Computed values

## Cd<sub>2</sub>HgMgS<sub>4</sub> in Pm, #6, -1.2% uniaxial strain along [001]
DFT-LDA results
average volume per atom: 23.9 A^3/atom

## Ba2PdCuP2 in P-6m2
r²SCAN results
density of electronic states g(E) within roughly 0.2 eV on either side of the Fermi level: 0.238 states/eV per atom
orientationally averaged unscreened plasma frequency: 3.282 eV
ħω_p,ab: 4.017 eV
unscreened plasma frequency along c: 0.179 eV
orientation-averaged ρλ product: 31.87 10⁻¹⁶ Ω m²
in-plane ρλ product: 21.27 10⁻¹⁶ Ω m²

## CoMoNb<sub>2</sub> in P4/mmm, #123, +1.2% uniaxial strain along [001]
HSE results
net spin moment: 0.36 Bohr magnetons per atom

## wurtzite ZnTe in P63mc, +1.2% biaxial strain in the (10-10) plane
vdW-DF3-opt1 results
average volume per atom: 28.6 A^3/atom
measured: unstrained ZnTe (P63mc): volume = 27.59 Å³/atom (diffraction)

## Li<sub>2</sub>SSe<sub>2</sub>TeTl<sub>2</sub> in P1, #1
MACE-MPA-0+D3(BJ) (machine-learned potential) results
Voigt–Reuss–Hill shear modulus: 11.33 GPa
E<sub>VRH</sub>: 30.43 GPa
highest Γ-point phonon frequency of the simulation cell: 406.4 cm-1
enthalpy of mixing ΔH<sub>mix</sub> from the C2 end members Li<sub>2</sub>Tl<sub>2</sub>STe<sub>3</sub> and Li<sub>2</sub>Tl<sub>2</sub>SSe<sub>3</sub>: 4.343 meV atom⁻¹
Poisson's ratio (Voigt–Reuss–Hill average): 0.343
isotropic aggregate V<sub>P</sub>: 2.881 km s⁻¹

## GeMg<sub>4</sub>O<sub>8</sub>Si in P3m1, #156
GGA-PBEsol results
hole effective mass (harmonic mean over directions): 3.537 m_e
Voigt–Reuss–Hill shear modulus: 64.47 GPa
E<sub>VRH</sub>: 163.0 GPa
elastic constant C<sub>11</sub>: 170.8 GPa
elastic constant C<sub>12</sub>: 75.33 GPa

## N<sub>3</sub>YZr<sub>2</sub> in I4/mmm, #139
rev-vdW-DF2 results
formation energy per atom: -1.95 eV atom⁻¹

## α-CuInSe<sub>2</sub>
N12 results
softest optical mode frequency at q = 0 (negative if unstable): 61.49 cm-1

## H<sub>6</sub>IrLa in R-3m, #166
vdW-DF3-opt1 results
incompressibility: 76 GPa

## Ga5P3As2 in Imm2
r²SCAN results
remark: doubtful
average electron effective mass: 0.32 m_e

## YRuSi in P4/nmm
GGA-PBEsol results
incompressibility: 113 GPa

## Cd3MgSeTe3 in Pmm2
HSE results
computed bandgap energy: 1.78 eV

## Al<sub>2</sub>NP in P3m1, #156, +0.5% biaxial strain in the (0001) plane
GGA-PBEsol results
ΔE vs. the undeformed cell: 0.451 meV atom⁻¹
mean in-plane stress (negative in compression): 1.016 GPa

## CuIn<sub>2</sub>Zr in P4/mmm, #123
TM results
formation energy per atom: -0.28 eV atom⁻¹

## K<sub>2</sub>O<sub>6</sub>RuZr in Amm2, #38
GGA-PBEsol results
average volume per atom: 15.2 A^3/atom

## Ag3InSb2 in I4/mmm
PET-OMat-S (machine-learned potential) results
average volume per atom: 24.5 A^3/atom

## Co<sub>4</sub>Fe in I4/m, #87
HISS results
remark: doubtful: it relaxed to a cell whose proportions differ from the given one's by over 8%
computed bandgap energy: 0.00 eV

## Cs3RbSr2Ca2As4 in Fmm2
SevenNet-l3i5 (machine-learned potential) results
average volume per atom: 40.2 A^3/atom

## Cu<sub>2</sub>GaO<sub>4</sub>Sc in P-3m1, #164, +1.5% biaxial strain in the (0001) plane
HSE results
computed bandgap energy: 2.37 eV

## PtCu2 in I4/mmm
HSE results
density of electronic states g(E) within roughly 0.2 eV on either side of the Fermi level: 0.264 states/eV per atom
Fermi-surface average of v<sub>F</sub>: 10.90 10⁵ m/s

## trigonal BaSi2 in P-3m1
GGA-PBEsol results
density of electronic states g(E) within roughly 0.2 eV on either side of the Fermi level: 0.364 states/eV per atom
Fermi-surface average of v<sub>F</sub>: 5.924 10⁵ m/s
Voigt–Reuss–Hill shear modulus: 39.90 GPa
E<sub>VRH</sub>: 97.30 GPa
elastic constant C<sub>11</sub>: 120.0 GPa
elastic constant C<sub>12</sub>: 36.85 GPa

## LiPtSc in P2<sub>1</sub>/m, #11
r²SCAN results
average volume per atom: 17.0 A^3/atom

## MgS<sub>2</sub>Se<sub>4</sub>Sr<sub>5</sub> in C2/m, #12
HISS results
computed bandgap energy: 3.67 eV

## Cu<sub>2</sub>P<sub>2</sub>Zr in P-3m1, #164
PET-OMat-S (machine-learned potential) results
remark: without LO-TO splitting
top zone-centre optical mode: 328 cm-1

## AlO<sub>4</sub>W in C2/m, #12, -1% biaxial strain in the (001) plane
HSE results
softest optical mode frequency at q = 0 (negative if unstable): 160.4 cm-1

## Ga<sub>3</sub>InS<sub>2</sub>Te<sub>2</sub> in P3m1, #156
r2SCAN+D3(BJ) results
remark: without LO-TO splitting
top zone-centre optical mode: 303 cm-1

## CrSb<sub>4</sub>W in I422, #97
OFR2 results
average volume per atom: 20.5 A^3/atom

## Al<sub>2</sub>Te<sub>5</sub> in I4/m, #87
PBEsol+D3(BJ)-ATM results
average volume per atom: 28.4 A^3/atom

## HfPt<sub>2</sub>S<sub>4</sub>Se<sub>2</sub> in P-3m1, #164
r²SCAN results
average electron effective mass: 0.63 m_e

## Cs<sub>2</sub>F<sub>6</sub>Pb in P-3m1, #164, at 1.5 GPa
PBE0 results
computed lowest direct band-gap energy E<sub>dir</sub>: 6.758 eV

## C<sub>2</sub>SiTi in P3m1, #156, at 3 GPa
DD-r2SCANH results
computed lowest direct band-gap energy E<sub>dir</sub>: 1.546 eV

## Hg<sub>3</sub>MgS<sub>5</sub>Zn in R3m, #160
r²SCAN results
average electron effective mass: 0.09 m_e